{"compound": "orthorhombic FeTi3Nb2O12", "space_group": "Pmna", "method": "r2SCAN+U", "largest atomic moment [μB]": 3.44, "magnetisation [T]": 0.00, "lead of parallel spins over the best other order [meV per magnetic atom]": -4}
{"compound": "rhombohedral LiTl2CrF6", "space_group": "R-3m", "method": "DFT (r2SCAN)", "remark": "the magnetic order is undecided", "largest atomic moment [μB]": 2.41, "magnetisation [T]": 0.25, "lead of parallel spins over the best other order [meV per magnetic atom]": -2}
{"compound": "FeZn7", "space_group": "Fm-3m", "method": "DFT (r2SCAN)", "largest atomic moment [μB]": 2.75, "magnetisation [T]": 0.27, "size of the spin polarisation at Fermi level [%]": 0.00, "lead of parallel spins over the best other order [meV per magnetic atom]": 11}
{"compound": "kagome Fe3Sn2", "space_group": "R-3m", "method": "DFT (r2SCAN)", "largest atomic moment [μB]": 2.64, "magnetisation [T]": 1.04, "size of the spin polarisation at Fermi level [%]": 23, "lead of parallel spins over the best other order [meV per magnetic atom]": 10, "observed": "ordered moment 2.1 μB (single crystal, for Fe, 5 K, saturation magnetization per Fe), net moment 1.18 μB/atom (roughly, at 5 K)"}
{"compound": "orthorhombic Re3CoOs", "space_group": "Amm2", "method": "DFT (r2SCAN)", "largest atomic moment [μB]": 1.10, "magnetisation [T]": 0.00, "size of the spin polarisation at Fermi level [%]": 0.00, "lead of parallel spins over the best other order [meV per magnetic atom]": -29}
{"compound": "tetragonal Mn2HF3", "space_group": "P4_2/m", "method": "r2SCAN+U", "largest atomic moment [μB]": 4.25, "magnetisation [T]": 0.00, "lead of parallel spins over the best other order [meV per magnetic atom]": -37}
{"compound": "tetragonal Mn5FeAs2Se2", "space_group": "P4mm", "method": "DFT (r2SCAN)", "remark": "the magnetic order is undecided", "largest atomic moment [μB]": 3.96, "magnetisation [T]": 0.08, "size of the spin polarisation at Fermi level [%]": 44, "lead of parallel spins over the best other order [meV per magnetic atom]": -266}
{"compound": "CoGa2O4", "space_group": "Fd-3m", "method": "DFT (r2SCAN)", "largest atomic moment [μB]": 2.45, "magnetisation [T]": 0.00, "lead of parallel spins over the best other order [meV per magnetic atom]": -14}
{"compound": "rhombohedral LiCuMo2N4", "space_group": "R3m", "method": "r2SCAN+rVV10", "remark": "the magnetic order is undecided", "largest atomic moment [μB]": 0.27, "magnetisation [T]": 0.00, "size of the spin polarisation at Fermi level [%]": 0.00, "lead of parallel spins over the best other order [meV per magnetic atom]": -2}
{"compound": "KNbO2F", "space_group": "P4/mmm", "method": "DFT (r2SCAN)", "largest atomic moment [μB]": 0.47, "magnetisation [T]": 0.00, "size of the spin polarisation at Fermi level [%]": 0.00, "lead of parallel spins over the best other order [meV per magnetic atom]": -28}
{"compound": "T′-La-438", "method": "r2SCAN+U", "largest atomic moment [μB]": 1.39, "magnetisation [T]": 0.00, "lead of parallel spins over the best other order [meV per magnetic atom]": -64}
{"compound": "rhombohedral GdYN2", "space_group": "R-3m", "method": "DFT (r2SCAN)", "remark": "the magnetic order is undecided", "largest atomic moment [μB]": 6.92, "magnetisation [T]": 1.36, "lead of parallel spins over the best other order [meV per magnetic atom]": 0.0}
{"compound": "orthorhombic TlFeO2", "space_group": "P2_12_12_1", "method": "r2SCAN+U", "largest atomic moment [μB]": 3.68, "magnetisation [T]": 0.00, "lead of parallel spins over the best other order [meV per magnetic atom]": -313}
{"compound": "rhombohedral Cu4Ni3MoO8", "space_group": "R-3m", "method": "DFT (r2SCAN)", "remark": "the magnetic order is undecided", "largest atomic moment [μB]": 1.55, "magnetisation [T]": 0.39, "size of the spin polarisation at Fermi level [%]": 100, "lead of parallel spins over the best other order [meV per magnetic atom]": 4}
{"compound": "orthorhombic CsYMnS3", "space_group": "Cmcm", "method": "r2SCAN+rVV10", "largest atomic moment [μB]": 4.00, "magnetisation [T]": 0.00, "lead of parallel spins over the best other order [meV per magnetic atom]": -82}
{"compound": "monoclinic Ba7Mn4O15", "space_group": "P2_1/c", "method": "r2SCAN+U", "largest atomic moment [μB]": 2.52, "magnetisation [T]": 0.00, "lead of parallel spins over the best other order [meV per magnetic atom]": -20}
{"compound": "delafossite copper(I) ferrite", "method": "r2SCAN+U", "largest atomic moment [μB]": 4.00, "magnetisation [T]": 0.00, "lead of parallel spins over the best other order [meV per magnetic atom]": -10, "observed": "ordered moment 4.4 μB (delafosite, for Fe), saturation moment per atom 1.25 μB (delafossite, rhombohedral, powder, in a saturating field, 8 K, pulsed-field magnetization)"}
{"compound": "orthorhombic ZrTi2", "space_group": "Cmcm", "method": "DFT (r2SCAN)", "remark": "the magnetic order is undecided", "largest atomic moment [μB]": 0.45, "magnetisation [T]": 0.00, "size of the spin polarisation at Fermi level [%]": 0.00, "lead of parallel spins over the best other order [meV per magnetic atom]": -1.7}
{"compound": "tetragonal CuFeSe2 (copper iron diselenide)", "space_group": "P-42m", "method": "DFT (r2SCAN)", "largest atomic moment [μB]": 3.29, "magnetisation [T]": 0.00, "lead of parallel spins over the best other order [meV per magnetic atom]": -373}
{"compound": "Sc15W8Ru24N12", "space_group": "P-3", "method": "DFT (r2SCAN)", "remark": "the magnetic order is undecided", "largest atomic moment [μB]": 0.30, "magnetisation [T]": 0.00, "size of the spin polarisation at Fermi level [%]": 0.00, "lead of parallel spins over the best other order [meV per magnetic atom]": -3}
{"compound": "rhombohedral CaMgMnTi3O8", "space_group": "R3m", "method": "DFT (r2SCAN)", "remark": "the magnetic order is undecided", "largest atomic moment [μB]": 3.92, "magnetisation [T]": 0.22, "size of the spin polarisation at Fermi level [%]": 100, "lead of parallel spins over the best other order [meV per magnetic atom]": -13}
{"compound": "orthorhombic V6O13 (hexavanadium tridecaoxide)", "space_group": "Fmmm", "method": "DFT (r2SCAN)", "remark": "the magnetic order is undecided", "largest atomic moment [μB]": 0.77, "magnetisation [T]": 0.00, "size of the spin polarisation at Fermi level [%]": 0.00, "lead of parallel spins over the best other order [meV per magnetic atom]": -1}
{"compound": "hexagonal ZrTi3", "space_group": "P6/mmm", "method": "DFT (r2SCAN)", "largest atomic moment [μB]": 0.84, "magnetisation [T]": 0.00, "size of the spin polarisation at Fermi level [%]": 0.00, "lead of parallel spins over the best other order [meV per magnetic atom]": -16}
{"compound": "InMoO3", "space_group": "R3c", "method": "r2SCAN+U", "remark": "the magnetic order is undecided", "largest atomic moment [μB]": 1.82, "magnetisation [T]": 0.56, "lead of parallel spins over the best other order [meV per magnetic atom]": 0.1}
{"compound": "Lu3ZrN4", "space_group": "P63/mmc", "method": "DFT (r2SCAN)", "remark": "the magnetic order is undecided", "largest atomic moment [μB]": 0.21, "magnetisation [T]": 0.00, "size of the spin polarisation at Fermi level [%]": 0.00, "lead of parallel spins over the best other order [meV per magnetic atom]": -3}
{"compound": "Nb3ZnH", "space_group": "P42/mmc", "method": "DFT (r2SCAN)", "remark": "the magnetic order is undecided", "largest atomic moment [μB]": 0.05, "magnetisation [T]": 0.05, "size of the spin polarisation at Fermi level [%]": 1, "lead of parallel spins over the best other order [meV per magnetic atom]": 0.0}
{"compound": "Ti3Sn", "space_group": "Pm-3m", "method": "r2SCAN+rVV10", "largest atomic moment [μB]": 1.05, "magnetisation [T]": 0.63, "size of the spin polarisation at Fermi level [%]": 53, "lead of parallel spins over the best other order [meV per magnetic atom]": 12}
{"compound": "CrVO4-type VPO4", "space_group": "Cmcm", "method": "DFT (r2SCAN)", "largest atomic moment [μB]": 1.50, "magnetisation [T]": 0.00, "lead of parallel spins over the best other order [meV per magnetic atom]": -32, "observed": "ordered moment 0.8 μB (for V, at 2 K, by neutron diffraction, on a powder)"}
{"compound": "B2 CoAl", "space_group": "Pm-3m", "method": "DFT (r2SCAN)", "largest atomic moment [μB]": 0.59, "magnetisation [T]": 0.00, "size of the spin polarisation at Fermi level [%]": 0.00, "lead of parallel spins over the best other order [meV per magnetic atom]": -21}
{"compound": "rhombohedral Ti6MnFe14Si7", "space_group": "R3", "method": "DFT (r2SCAN)", "remark": "the magnetic order is undecided", "largest atomic moment [μB]": 2.71, "magnetisation [T]": 0.11, "size of the spin polarisation at Fermi level [%]": 100, "lead of parallel spins over the best other order [meV per magnetic atom]": 0.0}
{"compound": "orthorhombic SrMn2O3", "space_group": "Immm", "method": "r2SCAN+U", "largest atomic moment [μB]": 3.99, "magnetisation [T]": 0.00, "lead of parallel spins over the best other order [meV per magnetic atom]": -107}
{"compound": "tetragonal SrCaCo2N2", "space_group": "P-4m2", "method": "DFT (r2SCAN)", "largest atomic moment [μB]": 1.42, "magnetisation [T]": 0.00, "lead of parallel spins over the best other order [meV per magnetic atom]": -278}